Simulation summary

Al3RuHf2 (space group R-3m, no. 166) was studied in LDA, where its volume equals 16.1 Å³ per atom.

zirconium(IV) selenide (space group P6_3mc, no. 186) (on the lattice of TiSe2) was studied in rVV10, where its density of states within about 0.2 eV of the Fermi level equals 0.241 states/eV per atom.

In4Se3S (space group R3m) was studied in rVV10, where its formation energy equals -0.51 eV per atom.

SnMnF6 (space group Fm-3m, no. 225) was studied in PET-OMat-S (machine-learned potential) (remark: not the ground state), where its longitudinal speed of sound in a polycrystal equals 5.561 km/s, its transverse speed of sound in a polycrystal equals 2.848 km/s and its elastic Debye temperature equals 365.4 K.

Within PBEsol, Pt3Ru6NbTa2 (space group C2/m, no. 12) (at 8 GPa) (remark: without LO-TO splitting) is found to have a highest zone-center phonon frequency of 251 cm⁻¹.

Within r²SCAN, LiKGeCl6 (space group F-43m, no. 216) (remark: doubtful) is found to have a hole mass (harmonic mean over directions) of 1.352 m_e.

Within vdW-DF2, AgGe2P3 (space group Cm, no. 8) is found to have a volume of 23.7 Å³ per atom.

Ti2HfS6 (space group R-3, no. 148) (on the lattice of HfZr2S6) was studied in PET-OMat-S+D3(BJ) (machine-learned potential), where its lowest optical phonon at the zone centre (negative if imaginary) equals 33.02 cm⁻¹.

SnInAgZr (space group Pmmm, no. 47) was studied in PET-OMAD-S (machine-learned potential) (remark: without LO-TO splitting), where its highest zone-center phonon frequency equals 200 cm⁻¹.

Ga2AgKS4 (space group I-42m, no. 121) was studied in PBEsol, where its calculated band gap equals 0.95 eV.

Ga3Sb2 (space group P-3m1, no. 164) was studied in OFR2, where its calculated band gap equals 0.00 eV.

Within r²SCAN, CaAg2GaGe (space group I4mm) (remark: without LO-TO splitting) is found to have a highest zone-center phonon frequency of 232 cm⁻¹.

Na2KP (space group Pmmn, no. 59) (+0.75% biaxial strain in the (001) plane) was studied in PBEsol, where its volume equals 27.7 Å³ per atom.

Within PET-OMAD-S (machine-learned potential), CdLi4N2 (space group R-3m, no. 166) is found to have a formation energy of -0.33 eV per atom.

Within vdW-DF2, Sn5S2Te3 (space group Cm, no. 8) (remark: doubtful: it relaxed to a cell whose proportions differ from the given one's by over 8%) is found to have a volume of 35.0 Å³ per atom.

AlIn3Sc2N6 (space group C2/m, no. 12) was studied in mBEEF, where its calculated smallest direct gap equals 2.675 eV.

CrVO4-type aluminium orthophosphate was studied in PET-MAD-S 1.6 (machine-learned potential), where its volume equals 9.7 Å³ per atom. As measured, AlPO4 (P3221) has a volume of 12.88 Å³/atom (298 K, diffraction).

Within DD-RSH-CAM, Bi3SbS4F4 (space group Pm, no. 6) is found to have a calculated band gap of 2.55 eV.

Sn3As2SeS5 (space group P1, no. 1) was studied in PET-OMAD-S (machine-learned potential), where its lowest optical phonon at the zone centre (negative if imaginary) equals 45.26 cm⁻¹.

Within r2SCANh, phenacite-type trigermanium tetranitride (at 5 GPa) is found to have a volume of 11.9 Å³ per atom.

Within r²SCAN, silicon(IV) oxide (space group P2_1/c, no. 14) (-2.4% biaxial strain in the (001) plane) is found to have a static dielectric constant of 4.0. When unstrained SiO2 (amorphous) is measured, the static permittivity is 3.78 (298 K).

Ga4CdP4Se (space group R3m, no. 160) was studied in LDA, where its calculated band gap equals 1.02 eV.

Within RPA@r2SCAN, NiNbTa2 (space group P4/mmm, no. 123) is found to have a formation energy of -0.02 eV per atom.

Within r2SCAN+SOC, m-lanthanum orthoniobate (+1.2% biaxial strain in the (001) plane) is found to have a calculated band gap of 4.52 eV. In the lab, LaNbO4 (C2/c) shows an optical gap of 4.35 eV (from a fit that allows for excitons, at an unstated temperature, by diffuse reflectance, on a powder).